[rev-vdW-DF2] orthorhombic Mo5AlTi in Fmm2, #42: density of electronic states g(E) within roughly 0.2 eV on either side of the Fermi level = 0.731 states/eV per atom
[SevenNet-0 (machine-learned potential)] Pb5Mg2Se2Te5 in R3m, +1% biaxial strain in the (0001) plane: average volume per atom = 31 Å3/atom
[PBEsol+DMFT] MgLa2NiIn in P4/mmm, +4.5% shear strain between [110] and [001]: calculated VBM–CBM gap = 0.0 eV
[r2SCAN] Mg4CdHgSn2Se8 in Pm: crystal density = 4.720 g cm⁻³, ⟨dNN⟩ = 2.634 Å, unit-cell parameter a = 7.304 Å, lattice parameter b = 4.220 Å, c = 14.60 Å, lattice angle β of the conventional cell = 90.02 °
[SCAN] tetragonal AgCaAsS4 in I-4, #82, 78% unlike-species pairs, I-4 ordering (remark: doubtful: it includes the strain energy of another functional's geometry): E_f = -0.7 eV atom⁻¹
[r2SCAN] Hf3IrPdIn3 in P-6, -2% biaxial strain in the (11-20) plane: average volume per atom = 19 Å3/atom
[LDA+SOC] hexagonal GaNb4C2P in P-6m2, #187, pressure: 3 GPa: density of electronic states g(E) within roughly 0.2 eV on either side of the Fermi level = 0.371 states/eV per atom
[PET-OMat-S (machine-learned potential)] tetragonal Cd8RhU2 in P4/mmm, #123: average volume per atom = 24 Å3/atom
[SevenNet-0 (machine-learned potential)] tetragonal InPt2La2 in P4/mbm, #127 (remark: without LO-TO splitting): highest-frequency Γ mode without LO–TO splitting = 134 1/cm
[r2SCAN] NbAg3 in Fm-3m: E_f = 0.4 eV atom⁻¹
[rVV10] C28H22O2S4 in P21/c, at 2 GPa (remark: without LO-TO splitting): highest-frequency Γ mode without LO–TO splitting = 3176 1/cm
[PET-MAD-S 1.6+D3(BJ) (machine-learned potential)] tetragonal ScB4P5 in I-4, #82: E_f = -0.3 eV atom⁻¹
[vdW-DF2] Cu3AsS3Se in Ama2 (remark: doubtful: it includes the strain energy of another functional's geometry): relative energy vs. Cm ordering = 2.283 meV/atom
[r2SCAN] rhombohedral MoV2TaO6 in R3, #146, +1.6% (0001) biaxial strain: calculated VBM–CBM gap = 0.0 eV
[PBEsol] merenskyite (PdTe2): average volume per atom = 24 Å3/atom; vs observed: volume 23.90 Å³/atom (113 K, diffraction)
[MACE-MPA-0 (machine-learned potential)] cubic Cu3Pt in Pm-3m, #221, -1.5% axial strain in the [110] direction: E_strained − E_unstrained = 1.579 meV/atom, applied uniaxial stress (σ > 0 for tension) = -2.685 GPa
[SevenNet-0 (machine-learned potential)] Sc2W2BC2 in P1: E_f = -0.4 eV atom⁻¹
[r2SCAN] monoclinic Nb4SrBaO12 in P2/m, #10: electron effective mass m* = 0.87 m₀
[HSE06] tetragonal Cd4SSe2Te in P4/mmm, #123: calculated VBM–CBM gap = 0.0 eV
[LDA] tetragonal PSO in I4/mmm, #139: average volume per atom = 13 Å3/atom
[SG4] monoclinic Mg3CaGe8O20 in Pm, #6: calculated VBM–CBM gap = 2.9 eV
[r2SCAN+D3(BJ)] monoclinic C14H4S12 in P2_1, #4, -2.4% strain along [100], no Poisson relaxation (remark: doubtful: the cell isn't fully relaxed): E_strained − E_unstrained = 0.784 meV/atom, applied uniaxial stress (σ > 0 for tension) = -0.699 GPa
[rVV10] tetragonal CSe2 in P4_2/mnm, #136, pressure: 2 GPa: lowest optical phonon frequency at Γ (imaginary shown as negative) = 47.15 1/cm
[PBEsol] CdHgO2 in P4/nmm: average volume per atom = 14 Å3/atom; vs observed: CdHgO2 (C2/m): volume 15.04 Å³/atom (diffraction)
[LDA] hexagonal SnIrHf in P-62m, #189: density of electronic states g(E) within roughly 0.2 eV on either side of the Fermi level = 0.202 states/eV per atom
[HSE06] tetragonal FeLuSi in P4/nmm, #129: average volume per atom = 17 Å3/atom
[HSE06] orthorhombic TaTe3Se in Ama2, #40: E_f = -0.4 eV atom⁻¹
[rVV10] C10H4Bi2S2 in P21/c: density of electronic states g(E) within roughly 0.4 eV on either side of the Fermi level = 0.111 states/eV per atom
[HSE12s] 3R-TaS2 in R3m: calculated VBM–CBM gap = 0.0 eV
[r2SCAN+SOC] tetragonal Zr3B2 in P4/mbm, #127: E_f = -0.5 eV atom⁻¹
[HSE06] trigonal Zn2BaAs2 in P-3m1, #164, -2% (0001) biaxial strain: strong-absorption edge at α = 10 × 10⁴ cm⁻¹ = 1.771 eV, R(589 nm) = 39.53 %, 589 nm refractive index = 4.078, k at 589 nm = 1.091, 193 nm refractive index = 1.294, k at 193 nm = 2.426
[DD-RSH-CAM] rhombohedral Ti2ScLiO6 in R3, #146: calculated lowest direct bandgap = 6.161 eV